Calculated properties

DFT (r2SCAN) gives In4SbAs3Sn4S4 (space group R3m, no. 160) a volume per atom of 28.3 Å³ per atom.

HSEsol predicts that BaSrIrBiO6 (space group P1, no. 1) has a volume per atom of 14.4 Å³ per atom.

MACE-MPA-0 (machine-learned potential) gives Fe5B2Ge (space group I4/mcm, no. 140) a volume per atom of 10.1 Å³ per atom.

AM05 predicts that Li2TlAsS4 (space group I-42m, no. 121) has a volume per atom of 22.4 Å³ per atom.

Stillinger-Weber (force field) predicts that ordered Zn0.3Cd0.5Hg0.2Se0.2Te0.8 (space group Pm, no. 6) has a volume per atom of 30.8 Å³ per atom.

DFT (r2SCAN) predicts that the Sr-Au-Sn-Pb compound Sr3Au2SnPb3 (space group Cm, no. 8) has a volume per atom of 30.3 Å³ per atom.

PET-OMat-S (machine-learned potential) predicts that delta-TiCu (remark: doubtful: it relaxed to a cell whose proportions differ from the given one's by over 8%) has a volume per atom of 14.4 Å³ per atom. Experimentally, it has a volume of 14.08 Å³/atom (diffraction).

MACE-MPA-0 (machine-learned potential) gives ordered IrAsTe0.75Se0.25 (space group R3, no. 146) a volume per atom of 19.9 Å³ per atom.

DFT-PBEsol gives the Ta-V-Ni compound Ta4VNi (space group Amm2, no. 38) a volume per atom of 15.7 Å³ per atom.

DFT-PBEsol predicts that the Fe-Co-Pt-Ni compound Fe3Co2Pt4Ni (space group Pmm2, no. 25) has a volume per atom of 12.8 Å³ per atom.

SOGGA gives the La-Y-Au compound LaY3Au2 (space group P4/mmm, no. 123) a volume per atom of 25.6 Å³ per atom.

DFT (r2SCAN) predicts that Hf3Rh2CuGaAl2 (space group Amm2) has a volume per atom of 16.5 Å³ per atom.

DFT-PBEsol gives Ga2Al3PSb2As2 (space group C2) (remark: doubtful: it relaxed to a cell whose proportions differ from the given one's by over 8%) a volume per atom of 24.6 Å³ per atom.

DFT-PBEsol gives Ta2Mo5 (space group R-3m) a volume per atom of 15.9 Å³ per atom.

r2SCAN+rVV10 gives TaNb3Ni2Si4 (space group Cm) a volume per atom of 14.0 Å³ per atom.

SevenNet-0 (machine-learned potential) predicts that PbGe3Si4C4Sn4 (space group C2, no. 5) has a volume per atom of 18.9 Å³ per atom.

EAM (force field) gives the Fe-Pt-Pd compound FePt4Pd (space group P4/mmm, no. 123) a volume per atom of 14.2 Å³ per atom.

DFT (r2SCAN) gives Rh2Co8Pt (space group C2/m) a volume per atom of 12.0 Å³ per atom.

DFT-PBEsol gives potassium cerium copper sulfide (K2CeCu2S4) (space group C2/m, no. 12) a volume per atom of 21.8 Å³ per atom.

SOGGA11 predicts that zinc indium gallium germanide (Zn2In2GaGe) (space group P1, no. 1) has a volume per atom of 21.2 Å³ per atom.

r2SCAN+D3(BJ)-ATM predicts that vanadium tin oxide (VSnO4) (space group I41md, no. 109) has a volume per atom of 10.9 Å³ per atom.

DFT-PBEsol predicts that Fe3B2 (space group P4/mbm) has a volume per atom of 8.4 Å³ per atom.

MEAM (force field) predicts that the Fe-Co compound Fe3Co5 (space group P3m1, no. 156) has a volume per atom of 11.3 Å³ per atom.

DFT (r2SCAN) predicts that the Ti-Al compound TiAl2 (space group Pmmn, no. 59) has a volume per atom of 16.4 Å³ per atom. In experiments on TiAl2 (Cmmm), the volume is 16.09 Å³/atom (diffraction).